barium cuprate (BaCuO$_{2}$) in Cmcm
functional: r2SCAN
bulk modulus K: 88 GPa
measured: BaCuO2 (Im-3m): bulk modulus 114 GPa

MgCoO$_{3}$ in Cmcm
functional: r2SCAN
bulk modulus K: 203 GPa

Ti$_{6}$Ge$_{5}$ in Ibam
functional: PBEsol
bulk modulus K: 142 GPa

Pt3Au2 in R-3m
functional: r2SCAN
bulk modulus K: 221 GPa

NiGaAl in F$\bar{4}$3m
functional: PBEsol
bulk modulus K: 123 GPa

KPtAs in P2$_{1}$3
functional: r2SCAN
bulk modulus K: 60 GPa

ZrTaBe$_{4}$ in P6/mmm
functional: r2SCAN
bulk modulus K: 144 GPa

Y$_{8}$Ge$_{3}$Te$_{4}$Se in R$\bar{3}$m
functional: r2SCAN+rVV10
bulk modulus K: 69 GPa

SrBi$_{16}$Ni$_{7}$O$_{48}$ in C2/m
functional: r2SCAN+U
bulk modulus K: 144 GPa

Zr$_{5}$Te in C2/m
functional: r2SCAN
bulk modulus K: 96 GPa

BaLa$_{2}$Sc$_{2}$O$_{7}$ in I4/mmm
functional: r2SCAN
bulk modulus K: 147 GPa

Ho$_{2}$Tl$_{3}$ in P4/m
functional: r2SCAN
bulk modulus K: 58 GPa

Zr$_{2}$V$_{2}$C$_{3}$ in C2/m
functional: r2SCAN
bulk modulus K: 207 GPa

NaAu$_{4}$Ga$_{2}$ in P2$_{1}$/c
functional: r2SCAN
bulk modulus K: 88 GPa

GdMo5O8 in P21/c
functional: r2SCAN
bulk modulus K: 200 GPa

SrAl2Si2O8 in P-3c1
functional: r2SCAN
bulk modulus K: 96 GPa
measured: SrAl2Si2O8 (monoclinic feldspar, C2/c): bulk modulus 84 GPa (single crystal, single-crystal XRD in diamond-anvil cell)

ZrRhGe in Pnma
functional: r2SCAN
bulk modulus K: 178 GPa

Y7Al24WO48 in C2
functional: r2SCAN
bulk modulus K: 171 GPa

Cu$_{3}$Ag$_{2}$ in P4/nmm
functional: r2SCAN
bulk modulus K: 128 GPa

TiTa$_{2}$Fe$_{8}$Al in R3m
functional: r2SCAN
bulk modulus K: 171 GPa

ZrGeTe4 in Cmc21
functional: r2SCAN+D4
bulk modulus K: 25 GPa

avicennite (dithallium trioxide)
functional: r2SCAN+rVV10
bulk modulus K: 135 GPa
measured: bulk modulus 147 GPa (powder, equation of state)

MgV4Ru5 in P4/mmm
functional: r2SCAN
bulk modulus K: 212 GPa

LuB4 in P4/mbm
functional: r2SCAN+rVV10
bulk modulus K: 189 GPa